Computed values

Within r2SCAN+rVV10, TaMoSe3Te (Pmm2) (remark: doubtful: the cell's symmetry or starting geometry may have kept it from a lower structure) is found to have an average DOS within approximately ±0.4 eV of the Fermi level of 0.567 states/eV per atom.
Within DFT (r2SCAN), tetragonal Rh₂SmB₂C (100) (I4/mmm) (3.8 Å thick) (remark: doubtful: the cell isn't fully relaxed) is found to have a work function φ of 3.77 eV.
Within DFT (PBEsol), a neutral tin-on-ruthenium antisite defect (next to 6 Sn and 3 U) in trigonal U-Ru-Sn compound URuSn (P31m) (27-atom supercell) is found to have an average DOS within approximately ±0.4 eV of the Fermi level of 1.946 states/eV per atom, a spin polarisation of the electronic states near the Fermi level of 65.23 %, a M_tot per cell of 15.5 μ_B and a largest single-site spin moment (m_max) of 1.724 μ_B.
Within DFT (PBEsol), orthorhombic B₁₀N₈AsP (C222) is found to have a volume per atom of 7.0 A^3/atom.
trigonal Ga₃As₂Sb (101̄0) (P31m) (12.3 Å thick) was studied in DFT (PBEsol), where its electron affinity χ equals 3.96 eV.
tetragonal Y-Au-Zn compound Y₄Au₃Zn (110) (P4/mmm) (12.6 Å thick) was studied in hybrid DFT (HSE06), where its average DOS within approximately ±0.2 eV of the Fermi level equals 0.585 states/eV per atom.
Within hybrid DFT (HSE06), monoclinic titanium aluminum antimonide Ti₈AlSb₂ (001) (C2/m) (12.7 Å thick) is found to have a work function φ of 3.80 eV.
Within DFT (r2SCAN), orthorhombic Rh-Pd compound Rh₄Pd (Immm) is found to have an average DOS within approximately ±0.2 eV of the Fermi level of 1.414 states/eV per atom.
The (110) surface of Pb5SnS6 (P2/m) (10.8 Å film) was studied in hybrid DFT (HSE06), where its calculated smallest valence-to-conduction band gap at the same k-point equals 1.157 eV.
Within TM, orthorhombic Co-Ni-Ag-Al compound Co₂NiAgAl₄ (Cmmm) is found to have an average DOS within approximately ±0.4 eV of the Fermi level of 0.478 states/eV per atom.
Within HISS, Na substituting for Sr in SrFeB (P4/nmm) (1 in 8) is found to have an average DOS within approximately ±0.4 eV of the Fermi level of 0.326 states/eV per atom, a spin polarisation of the electronic states near the Fermi level of 30.42 %, a M_tot per cell of 17.51 μ_B and a largest single-site spin moment (m_max) of 2.609 μ_B.
Within DFT (r2SCAN), a (110) film of Sr-Mg-Zn compound Sr₄Mg₃Zn₂ (thickness: approx. 8 Å, indexing: ordered cell, substitution: In for outermost Zn) is found to have an average DOS within approximately ±0.2 eV of the Fermi level of 0.853 states/eV per atom.
Within DFT (r2SCAN), trigonal ordered In₀.₅Ga₀.₅P (112̄0) (P3m1) (8.0 Å thick) is found to have an ionization potential (IP) of 5.65 eV.
Within TPSS, Se substituting for P in MgNiP (P63/mmc) (1 in 8) (remark: doubtful: it includes the strain energy of another functional's geometry) is found to have a substitutional energy of 0.10 eV.
Within PET-MAD-S 1.6 (machine-learned potential), a neutral missing nitrogen atom in orthorhombic calcium silver nitride Ca₂AgN (Cmcm) (32-atom supercell, referenced to the pure elements) is found to have a ΔEf of 2.06 eV.
An aluminum-on-magnesium substitution in trigonal Mg-Y-Zn compound MgYZn (P31m) (substitution level 1/9) was studied in vdW-DF3-opt2 (remark: doubtful: it includes the strain energy of another functional's geometry), where its substitutional energy equals -0.57 eV.
The (100) surface of Ba4LaO5 (I4) (17.1 Å film) was studied in DFT (PBEsol), where its average DOS within approximately ±0.2 eV of the Fermi level equals 0.255 states/eV per atom.
Within MS1, a tin-on-silicon substitution (site 1 of 4) in triclinic SiO₂ (silica) (P1) (substitution level 1/16) (remark: doubtful: it includes the strain energy of another functional's geometry) is found to have a substitutional energy of 4.93 eV.
orthorhombic tantalum molybdenum silicide Ta₃MoSi₂ (Fmm2) was studied in DFT (r2SCAN), where its average DOS within approximately ±0.2 eV of the Fermi level equals 0.727 states/eV per atom.
trigonal Ru-Co-Ni compound Ru₂CoNi₃ (112̄0) (P3m1) (7.8 Å thick) was studied in DFT (PBEsol), where its net magnetization equals 0.54 Bohr magnetons per atom.
Within LAK, rhombohedral Ca-Pd-Zn compound Ca₂Pd₃Zn (R3̄m) is found to have an average DOS within approximately ±0.4 eV of the Fermi level of 0.329 states/eV per atom.
The (100) surface of ScAlGe (C2/m) (8.2 Å film) was studied in PET-OMAD-S (machine-learned potential), where its surface energy γ equals 1.08 J m⁻².
Within DFT (r2SCAN), Fe substituting for Nb in WNbS4 (P-6m2) (1 in 4) is found to have an average DOS within approximately ±0.4 eV of the Fermi level of 0.176 states/eV per atom.
Within MACE-MPA-0 (machine-learned potential), NaAsS2 (C2/c) is found to have a volume per atom of 23.5 A^3/atom. When NaAsS2 (P21/c) is measured, the volume is 23.13 Å³/atom (diffraction).